Compound & Symmetry & System & observed & Functional & Remark & Result \\
\hline
tetragonal Co3CuAl2 & P4mm, #99 & -1.5% biaxial strain in the (001) plane & - & optB88-vdW & - & V/N 11.6 Å³/atom \\
rock-salt PbS & - & -1.5% uniaxial strain along [110] & unstrained PbS (Fm-3m): highest zone-centre phonon 65.04 cm⁻¹ (300 K, zone-centre TO phonon) & rVV10 & without LO-TO splitting & highest Γ-point phonon frequency 74 cm^-1 \\
orthorhombic Pt2Rh3Au4 & Fmm2, #42 & - & - & SCAN & doubtful: the run may have ended in a false, metastable or unconverged electronic or spin state & D(E) averaged from about 0.4 eV below to about 0.4 eV above EF 1.335 states/eV per atom; highest spin magnetic moment among all atomic sites 0.000 μ_B \\
rhombohedral PtNiSi4 & R-3m, #166 & - & - & PET-OMAD-S (machine-learned potential) & - & elastic constant C44 26.51 GPa; Poisson's ratio (Hill) 0.418; longitudinal wave velocity of the polycrystalline aggregate 5.108 km/s; vt (polycrystal) 1.917 km/s; Debye temperature from elastic constants 265.3 K \\
tetragonal zircon BiVO4 & I4_1/amd, #141 & +1.6% uniaxial strain along [100] & - & r²SCAN & - & energy relative to the unstrained structure 1.886 meV per atom; tension-positive uniaxial stress 2.545 GPa \\
tetragonal Cs3AgAuCl2Br3 & I4mm, #107 & - & - & MACE-MPA-0 (machine-learned potential) & - & highest Γ-point phonon frequency of the simulation cell 194.5 cm^-1 \\
monoclinic Sr4Pt & P2/m, #10 & - & - & HSE & - & V/N 46.8 Å³/atom \\
trigonal TiSi3C4 & P3m1, #156 & - & - & GGA-PBEsol & - & ε(0) 15.1 \\
hexagonal CaRhAs & P-6m2, #187 & - & - & LDA & doubtful: it includes the strain energy of another functional's geometry & heat of formation -0.82 eV per atom \\
monoclinic InSeS & P2_1/c, #14 & - & - & MS-B86bl & - & hole effective mass mh* harmonically averaged over directions 1.211 m_0 \\
rhombohedral ScCuAu3Sn & R3m, #160 & - & - & r²SCAN & - & D(E) averaged from about 0.4 eV below to about 0.4 eV above EF 0.582 states/eV per atom; highest Γ-point phonon frequency of the simulation cell 248.6 cm^-1 \\
monoclinic MgBiSbF8 & Cm, #8 & - & - & optB86b-vdW & doubtful: the cell and its end members may not have kept one structure & MgSb2F8–MgBi2F8 mixing energy (C2/m endmembers as reference) 6.307 meV per atom \\
monoclinic PdPt3Sn4 & Pm, #6 & - & - & revTPSS & doubtful: it includes the strain energy of another functional's geometry & PdSn–PtSn mixing energy (Pnma endmembers as reference) -7.066 meV per atom \\
tetragonal K2CrH5 & P4/mmm, #123 & - & - & r²SCAN & - & highest spin magnetic moment among all atomic sites 3.081 μ_B \\
cubic FrCsAgScCl6 & F-43m, #216 & - & - & r²SCAN & without LO-TO splitting & highest Γ-point phonon frequency 292 cm^-1 \\
trigonal Al2BPAs2 & P3m1, #156 & -0.5% biaxial strain in the (0001) plane & - & GGA-PBEsol & - & energy relative to the unstrained structure 0.521 meV per atom; average of the two in-plane principal stresses (tension taken as positive) -0.855 GPa \\
Ba2Pd2SiGe5 & Amm2 & - & - & LDA & - & calculated band gap Eg 0.00 eV \\
tetragonal CeNI & P4/nmm, #129 & - & - & GGA-PBEsol & - & calculated band gap Eg 1.15 eV \\
Hg5Cu & P4/mmm & - & - & r²SCAN & - & D(E) averaged from about 0.2 eV below to about 0.2 eV above EF 0.316 states/eV per atom \\
tetragonal Mg2TiGa & P4/mmm, #123 & - & - & r²SCAN & - & D(E) averaged from about 0.2 eV below to about 0.2 eV above EF 0.546 states/eV per atom; Fermi velocity averaged over the Fermi surface 3.771 10⁵ m/s; direction-averaged Drude plasma frequency 3.830 eV; bare in-plane plasma frequency ωp,ab 3.987 eV; Drude ħω_p (c-axis component) 3.495 eV; direction-averaged resistivity scaling figure of merit (ρ0λ) 16.21 10⁻¹⁶ Ω m² \\
Sn3PbGe4Si4 & P1 & - & - & WC & - & D(E) averaged from about 0.4 eV below to about 0.4 eV above EF 0.079 states/eV per atom \\
IrAsO4 & I41md & - & - & r2SCAN+rVV10 & - & D(E) averaged from about 0.4 eV below to about 0.4 eV above EF 0.291 states/eV per atom; near-EF spin polarization -6.38 %; highest spin magnetic moment among all atomic sites 0.045 μ_B \\
WV2Si6 & C222 & - & - & GGA-PBEsol & - & incompressibility 203 GPa \\
orthorhombic Rb4Li2BiSb & Amm2, #38 & +3% uniaxial strain along [001] & - & evGW0@PBEsol & - & calculated lowest direct bandgap 1.365 eV \\
cubic ScCuCoGa & F-43m, #216 & on the lattice of ScIrCoGa & - & SevenNet-0 (machine-learned potential) & without LO-TO splitting & highest Γ-point phonon frequency 205 cm^-1 \\
ScIn2N3 & P-3m1 & -1.5% biaxial strain in the (0001) plane & - & GW (G0W0@HSE06) & - & calculated band gap Eg 2.34 eV \\
tetragonal Ag2WS4 & I-42m, #121 & - & - & rVV10 & - & V/N 24.7 Å³/atom \\
Pd5Ga & P-62m & - & - & r²SCAN & - & basal-plane resistivity due to electron-phonon scattering at 300 K 12.18 μΩ-cm; c-axis ρe-ph at 300 K 17.77 μΩ-cm; EPC constant λ 0.232; conduction-electron mean free path at 300 K 10.91 nm \\
damiaoite (PtIn2) & - & +1.2% biaxial strain in the (111) plane & - & r²SCAN & - & D(E) averaged from about 0.2 eV below to about 0.2 eV above EF 0.365 states/eV per atom; Fermi velocity averaged over the Fermi surface 11.79 10⁵ m/s; energy relative to the unstrained structure 2.497 meV per atom; average of the two in-plane principal stresses (tension taken as positive) 1.551 GPa \\
orthorhombic InCl & Cmcm, #63 & -0.75% biaxial strain in the (001) plane & - & DD-RSH-CAM & - & calculated band gap Eg 1.93 eV \\
trigonal SrCaPCl & P3m1, #156 & - & - & LDA & - & heat of formation -1.77 eV per atom \\
kotulskite (PdTe) & - & - & - & PET-OMat-S (machine-learned potential) & without LO-TO splitting & highest Γ-point phonon frequency 168 cm^-1 \\